HSE06 hybrid DFT gives BaGe<sub>3</sub>O<sub>4</sub> in P-62c a calculated direct band gap of 3.072 eV and a harmonic mean of the directional hole effective masses of 0.775 m_e.
GFN1-xTB (tight binding) gives GeSi<sub>2</sub> in P-3m1 (+2.4% biaxial strain in the (0001) plane, other dimensions held) a calculated direct band gap of 0.627 eV.
LC-ωPBE gives Sc2Al3BN6 in R3 (+2% biaxial strain in the (0001) plane) a calculated direct band gap of 9.859 eV.
SCAN+rVV10 gives Fr4K2ICl5 in P-3m1 (at 4 GPa) a calculated direct band gap of 3.828 eV.
DD-r2SCANH predicts that CsK2Ag3C6 in C2/m has a calculated direct band gap of 4.982 eV.
TASK gives Cs<sub>2</sub>NaTa<sub>3</sub>O<sub>9</sub> in P-3m1 a calculated direct band gap of 2.988 eV.
HSE06+D3 gives C<sub>5</sub>H<sub>3</sub>I<sub>2</sub>N in Fmm2 (at 3 GPa) a calculated direct band gap of 4.186 eV and a harmonic mean of the directional hole effective masses of 0.746 m_e.
DD-r2SCANH predicts that CO2 in Pbcn (at 2 GPa) has a calculated direct band gap of 11.74 eV.
GW (G₀W₀@PBE) gives GaAlPAs in P3m1 (-1.5% biaxial strain in the (0001) plane) a calculated direct band gap of 1.916 eV.
HSE06 hybrid DFT predicts that BaGeV2O8 in P-3m1 has a calculated direct band gap of 4.755 eV.
rVV10 gives C<sub>8</sub>H<sub>9</sub>NOS in P-1 (at 4.5 GPa) a calculated direct band gap of 3.141 eV.
HSE06 hybrid DFT predicts that Al2TiO5 in Pnnm has a calculated direct band gap of 5.553 eV.
evGW0@r2SCAN gives K<sub>2</sub>Al<sub>2</sub>IBr<sub>5</sub> in P1 (on the lattice of K2In2IBr5) a calculated direct band gap of 3.579 eV.
DSH gives Xe (xenon) in Im-3m a calculated direct band gap of 10.27 eV. Experiment gives Xe (fcc, Fm-3m) a band gap of 9.3 eV.
DD-r2SCANH gives LiC<sub>2</sub>N<sub>3</sub> in Cmcm a calculated direct band gap of 7.255 eV.
r2SCAN+D3(BJ) predicts that CSe<sub>2</sub> (carbon diselenide) in Pnma has a calculated direct band gap of 2.482 eV.
HSE06@PBE predicts that NaSbS<sub>2</sub> (sodium metathioantimonite) in C2/m (+3% biaxial strain in the (001) plane, other dimensions held) has a calculated direct band gap of 0.919 eV. Experiment gives NaSbS2 (alloy, Fm-3m) a smallest direct gap of 2.0 eV (film, optical absorption).
HSE06 hybrid DFT gives Pd<sub>2</sub>PtCd<sub>2</sub>O<sub>8</sub> in C2/m a calculated direct band gap of 2.719 eV.
MS-B86bl gives anatase-type tin(IV) oxide a calculated direct band gap of 2.155 eV. Experiment gives SnO2 (rutile, P42/mnm) a band gap of 3.7 eV (0 K).
PBE0 predicts that In2Ga2Te3S3 in Cm has a calculated direct band gap of 1.597 eV.
HSE06 hybrid DFT predicts that Mo3Si5Ge in C2 has a calculated direct band gap of 1.046 eV.
rVV10 gives C8H14O4 in P1 (+1% biaxial strain in the (010) plane, other dimensions held) a calculated direct band gap of 5.010 eV.
SCAN+rVV10 gives InGaAl4Se6 in Cm a calculated direct band gap of 2.094 eV.
HSE06 hybrid DFT gives ZnSiCl<sub>6</sub> in R-3 (on the lattice of CdSiCl6) a calculated direct band gap of 3.364 eV.
B3LYP gives CsNa2TaSe3O in Cm a calculated direct band gap of 3.849 eV.
B3PW91 predicts that Zn3S2Se in P63mc (at 2 GPa) has a calculated direct band gap of 3.267 eV.
HSE06@PBE predicts that ZnGaAlS<sub>4</sub> in I-4 (-1.2% biaxial strain in the (001) plane) has a calculated direct band gap of 4.043 eV.
evGW0@r2SCAN predicts that GaBN<sub>2</sub> in P-4m2 has a calculated direct band gap of 5.070 eV.
HSE06 hybrid DFT gives HfSe<sub>2</sub> (hafnium(IV) selenide) in Pca2<sub>1</sub> a calculated direct band gap of 1.870 eV and a harmonic mean of the directional hole effective masses of 0.273 m_e. Measurements on HfSe2 (1T, P-3m1) find a smallest direct gap of 2.02 eV (reflectivity).
HSE06 hybrid DFT gives GaBP2 in P3m1 a calculated direct band gap of 1.305 eV.
GW (G₀W₀@PBE) predicts that HgGaBr<sub>4</sub> in P-1 (+4.5% biaxial strain in the (001) plane, other dimensions held) has a calculated direct band gap of 4.346 eV.
M06 gives ordered Si<sub>0.125</sub>Ge<sub>0.875</sub> in P-4m2 a calculated direct band gap of 1.205 eV.